- tetragonal dimolybdenum nitride, (001) biaxial strain, ε = -1.5%: DFT (PBEsol) volume 12 Å³/atom [experimental value: unstrained Mo2N (I41/amd): volume = 11.76 Å³/atom (diffraction)]